DFT results

Calculations on Al8 Co4 Hf1 (No. 139) (+1.5% equibiaxial strain in (110)) with DFT-PBEsol yield a lattice parameter a of 8.370 angstrom, a lattice parameter c of 5.084 angstrom, a theoretical density of 5.877 g/cm³, an average nearest-neighbor distance of 2.506 angstrom, a minimum first-shell distance around Hf of 2.803 angstrom and a longest Hf–X distance (X = first-shell neighbor) of 3.253 angstrom. With LAK, we obtain for ordered Hf$_{0.5}$Ti$_{0.5}$C (No. 166) (-2.25% equibiaxial strain in (0001)) a mean density of states in a window of roughly ±0.2 eV centred on E$_{F}$ of 0.117 states/eV per atom. With DFT-PBE, we obtain for kesterite CZTSe (No. 82) (-3% [001] uniaxial strain) a strain averaged over the two transverse directions of 1.167 %. Calculations on C1 P5 Ti6 (No. 10) with SCAN yield a calculated band gap of 0.00 eV. With DFT-PBEsol, we obtain for beta-LaSc$_{3}$B$_{4}$O$_{12}$ (-1% [1-100] uniaxial strain) a lattice parameter a of 9.763 angstrom, a lattice parameter c of 7.939 angstrom, a theoretical density of 3.839 g/cm³, an average nearest-neighbor distance of 1.533 angstrom, a minimum first-shell distance around O of 1.374 angstrom and a longest O–X distance (X = first-shell neighbor) of 1.384 angstrom. Experimentally, LaSc3B4O12 (monoclinic, C2/c) has a density of 3.8 g/cm³ (single crystal, undoped). With PET-OMat-S (machine-learned potential), we obtain for N8 Si3 Zr3 (No. 146) a Hill shear modulus of 73.87 GPa, a VRH Young's modulus of 190.1 GPa, a stiffness matrix element C11 of 214.4 GPa, a stiffness matrix element C12 of 87.46 GPa, a stiffness matrix element C13 of 105.9 GPa and a stiffness matrix element C33 of 353.6 GPa. Calculations on Bi1 Cd1 Li1 (No. 216) with DFT-r2SCAN (remark: without LO-TO splitting) yield a highest optical phonon frequency at Γ of 220 1/cm. Calculations on C1 Hf1 N1 Ta1 (No. 123) with DFT-r2SCAN yield a mean density of states in a window of roughly ±0.2 eV centred on E$_{F}$ of 0.317 states/eV per atom and a mean Fermi speed of 9.113 10⁵ m/s. Calculations on niobium arsenide (NbAs) (No. 109) (+1.5% equibiaxial strain in (100)) with DFT-PBEsol yield a ΔE vs. the undeformed cell of 5.767 meV per atom and a mean in-plane normal stress in the tension-positive convention of 3.678 GPa. With MACE-MPA-0 (machine-learned potential), we obtain for Cu1 I4 Na3 (No. 215) (remark: without LO-TO splitting) a highest optical phonon frequency at Γ of 144 1/cm. With MACE-MPA-0 (machine-learned potential), we obtain for Ge1 Si13 (No. 160) (-2% [1-100] uniaxial strain) a volume of 20.4 Å³ per atom. Calculations on magnesium tin nitride (MgSnN$_{2}$) (No. 122) with PET-OMAD-S+D3(BJ) (machine-learned potential) yield a Hill shear modulus of 58.76 GPa, a VRH Young's modulus of 153.6 GPa, a stiffness matrix element C11 of 173.6 GPa, a stiffness matrix element C12 of 107.2 GPa, a stiffness matrix element C13 of 112.7 GPa and a stiffness matrix element C33 of 180.3 GPa. With rigid-ion Morse (force field), we obtain for rutile germanium dioxide (No. 136) (+2% strain along [001], no Poisson relaxation) (remark: without LO-TO splitting) a highest optical phonon frequency at Γ of 952 1/cm. Measurements on unstrained GeO2 (rutile, P42/mnm) find a highest zone-centre phonon of 870 cm⁻¹ (single crystal, nonpolarized backscattering Raman). Calculations on a 2D sheet of ordered PbS$_{0.5}$Se$_{0.5}$ (+0.5% in-plane biaxial strain) with vdW-DF-cx (remark: doubtful) yield an electron affinity χ of 3.07 eV. Calculations on Mn2 S4 Sn1 (No. 65) (-1.2% equibiaxial strain in (001)) with DFT-PBEsol yield a calculated band gap of 0.00 eV. With GFN1-xTB (tight binding), we obtain for ordered InP$_{0.75}$As$_{0.25}$ (No. 160) ((0001) biaxial strain, ε$_{∥}$ = +2%, ε$_{⊥}$ = 0) a ΔE vs. the undeformed cell of 9.317 meV per atom and a mean in-plane normal stress in the tension-positive convention of 2.661 GPa. Calculations on ordered W$_{0.75}$Mo$_{0.25}$O$_{3}$ (No. 25) (+0.75% equibiaxial strain in (001)) with DFT-PBE (remark: doubtful) yield a CBM effective mass of 0.24 m_e. With DFT-PBEsol, we obtain for Hf2 O8 V1 W1 (No. 65) a mean density of states in a window of roughly ±0.4 eV centred on E$_{F}$ of 0.469 states/eV per atom, a spin polarisation near the Fermi level of 66.18 % and a maximum atom-resolved spin moment of 1.960 μ_B. Calculations on ordered GaTe$_{0.5}$Se$_{0.5}$ (No. 160) (-2.25% equibiaxial strain in (0001)) with PBE+D3(BJ) (remark: without LO-TO splitting) yield a highest optical phonon frequency at Γ of 296 1/cm. Calculations on O4 Sn1 Zr1 (No. 65) with HSEsol yield a calculated lowest direct bandgap of 3.652 eV. Calculations on NiAg (P4/mmm) (on the lattice of NiCu) with RPBE (remark: doubtful) yield a mean density of states in a window of roughly ±0.2 eV centred on E$_{F}$ of 0.896 states/eV per atom and a spin polarisation near the Fermi level of -25.80 %. With PET-OMat-S (machine-learned potential), we obtain for Ti2CN (P4/mmm) (-1% uniaxial strain along [100]) a volume of 9.8 Å³ per atom. Calculations on a 2D sheet of indium(I) iodide (InI) (uniaxial strain ε$_{yy}$ = -0.5%, y in-plane and ⊥ shortest lattice vector) with DFT-PBE yield a ΔE vs. the undeformed cell of 0.076 meV per atom and a 2D uniaxial stress σ (positive in tension) of -0.039 N/m. With DFT-r2SCAN, we obtain for Ba3Al2Si2 (Immm) (+3% biaxial strain in the (100) plane) a longest Ba–X distance (X = first-shell neighbor) of 3.831 angstrom and a strain component in the direction normal to (100) of -0.882 %. With DFT-PBEsol, we obtain for TaWC (P3m1) a minimum optical phonon frequency ω$_{min}$ at the Γ point (imaginary modes negative) of 145.7 1/cm. With DFT-PBE, we obtain for O4 Pd1 Sc1 Y1 (No. 107) a theoretical density of 5.834 g/cm³, an average nearest-neighbor distance of 2.094 angstrom, a lattice parameter a of 3.882 angstrom, a lattice parameter c of 11.49 angstrom and a mean bond length between the Sc site and its 4 nearest neighbours of 2.160 angstrom. Calculations on a 2D sheet of lead iodide (PbI$_{2}$) (-1% in-plane biaxial strain) with PBE+D3(BJ) yield a ΔE vs. the undeformed cell of 0.800 meV per atom and an average in-plane stress (tensile positive) of -0.220 N/m. Calculations on ordered PbS$_{0.8}$Se$_{0.2}$ (No. 71) with DFT-r2SCAN (remark: doubtful: it includes the strain energy of another functional's geometry) yield a formation energy per atom of -0.67 eV per atom. With DFT-PBEsol, we obtain for CuPt-ordered Ga2PAs (R3m) (+2% biaxial strain in the (0001) plane) (remark: without LO-TO splitting) a highest optical phonon frequency at Γ of 345 1/cm. With PBE+D3(BJ), we obtain for tungsten disulfide (WS$_{2}$) (No. 194) (-1.5% [1-100] uniaxial strain) a calculated band gap of 0.90 eV. Experiment gives WS2 (layered van der Waals crystal, P63/mmc) a band gap of 1.4 eV (300 K, ionic liquid-gated ambipolar transistor transfer curves). Calculations on ordered Ga$_{0.75}$Al$_{0.25}$N (No. 156) (+1% equibiaxial strain in (10-10)) with GFN1-xTB (tight binding) yield a volume of 13.0 Å³ per atom. With DFT-PBEsol, we obtain for Bi4 Cd3 Nb2 (No. 215) a formation energy per atom of 0.52 eV per atom.